Simulation summary

When unstrained Sc2H3P3O9 (P63/m) is measured, the volume is 13.52 Å³/atom (293 K, diffraction).
Q: What does r2SCAN meta-GGA give for hexagonal Sc2H3P3O9 in P6_3/m (+0.75% (0001) biaxial strain)?
A: The volume is 14.0 Å³/atom.

Task: estimate the PET-MAD-S 1.6 (machine-learned potential) result for orthorhombic tantalum tungsten molybdenum phosphide (TaWMoP3) in Amm2 (uniaxially strained by -1.2% along [100]).
Answer: volume 14.8 Å³/atom

Task: estimate the DFT-LDA result for W2ReO9 in Cmmm.
Answer: lowest optical phonon at the zone centre (negative if imaginary) 30.18 cm⁻¹

Task: estimate the DFT (PBEsol) result for tetragonal lithium copper zirconium antimonide (LiCuZr4Sb6) in I-42m (uniaxially strained by -3% along [110]).
Answer: lattice constant a 5.491 Å, lattice constant c 17.19 Å, density 7.481 g/cm³, mean distance to the nearest neighbour 2.847 Å, shortest distance from Li to its first shell of neighbours 2.747 Å and longest distance from Li to its first shell of neighbours 3.066 Å

Q: What does DFT-LDA give for monoclinic ordered Ge0.5Si0.5SSe in C2 (ordered, space group C2, 67% unlike pairs)?
A: The volume is 23.1 Å³/atom.

Task: estimate the EAM (force field) result for tetragonal intermetallic Fe2Co2Pt3 in I4mm (remark: doubtful: it relaxed to a cell whose proportions differ from the given one's by over 8%; without LO-TO splitting).
Answer: highest zone-center phonon frequency 289 cm-1

Task: estimate the DFT (PBEsol) result for In4AlPAs4 in Cm (remark: doubtful: the gap is so narrow that the bands may be crossed or inverted).
Answer: computed smallest direct gap 0.138 eV

Q: What does revTPSS give for VMo3Ge4Si4 in Imm2?
A: The formation energy is -0.46 eV/atom.

Q: What does PBE+D3(BJ) give for trigonal WVS3Se in P3m1?
A: The density is 6.434 g/cm³, the mean distance to the nearest neighbour is 2.393 Å, the lattice constant a is 3.177 Å, the lattice constant c is 12.10 Å and the mean distance from the V site to its 6 nearest neighbours is 2.401 Å.

Q: What does DFT (PBE) give for Al4PAs2Sb in Cm?
A: The volume is 24.7 Å³/atom.

Task: estimate the HSE06+D3(BJ) result for rhombohedral beryllium zinc sulfide (BeZnS2) in R3m ((0001)-plane biaxial strain: +3%, cell clamped out of plane).
Answer: computed smallest direct gap 4.362 eV

Q: What does DFT (PBEsol) give for rhombohedral zirconium vanadium carbide (ZrVC2) in R-3m?
A: The density of states within about 0.2 eV of the Fermi level is 0.433 states/eV per atom and the mean Fermi velocity is 4.101 10⁵ m/s.

Q: What does PET-OMAD-S (machine-learned potential) give for orthorhombic ordered Pb2Si0.5Ge2.5 in Imm2?
A: The lowest optical phonon at the zone centre (negative if imaginary) is 12.49 cm⁻¹.

Q: What does DFT-LDA give for rhombohedral cadmium(II) chloride in R-3m (uniaxially strained by +2% along [11-20], zero transverse strain)?
A: The energy relative to the unstrained cell is 1.169 meV/atom and the uniaxial stress, positive in tension is 1.243 GPa.

Task: estimate the DFT (PBE) result for tetragonal lutetium scandium aluminum oxide (LuScAl2O6) in P4/mmm.
Answer: mean electron effective mass 0.70 m_e

Q: What does r²SCAN+D4 give for rhombohedral ordered In0.5Ga0.5S in R3m (+2% (0001) biaxial strain)?
A: The hole mass (harmonic mean over directions) is 0.313 m_e.

Q: What does SevenNet-0 (machine-learned potential) give for trigonal Zn6S5Se in P3m1?
A: The formation energy is -0.79 eV/atom.

Task: estimate the PBE+U result for GdFeGe2O7 in Cmme.
Answer: largest spin moment on one atom 6.850 μB

Task: estimate the DFT (PBEsol) result for tetragonal barium zirconium titanium oxide (Ba3ZrTi2O9) in P4/mmm ((100)-plane biaxial strain: +3%, cell clamped out of plane).
Answer: mean in-plane stress, positive in tension 10.43 GPa

Task: estimate the DFT (PBEsol) result for tetragonal lutetium yttrium aluminum oxide (LuYAl2O6) in P4/mmm (at 16 GPa).
Answer: lattice constant a 3.580 Å, lattice constant c 7.160 Å, density 7.487 g/cm³, mean distance to the nearest neighbour 1.935 Å, shortest distance from O to its first shell of neighbours 1.779 Å and longest distance from O to its first shell of neighbours 1.801 Å

Q: What does DFT (PBE) give for cubic lithium metal in Fm-3m (remark: doubtful: it includes the strain energy of another functional's geometry)?
A: The energy relative to the bcc structure is -5.45 meV/atom.

Q: What does PBE+D3(BJ) give for orthorhombic ordered W0.5Mo0.5Se3 in Pmma (at 2 GPa)?
A: The longest distance from Mo to its first shell of neighbours is 2.468 Å and the change in volume is -6.342 %.

Q: What does GW (G₀W₀@PBE) give for trigonal scandium yttrium aluminum nitride (ScYAlN3) in P3m1?
A: The computed band gap is 1.06 eV.

Q: What does PBE+U give for rhombohedral strontium europium tin arsenide (Sr11Eu3Sn3As12) in R3?
A: The net magnetic moment is 0.72 μB/atom.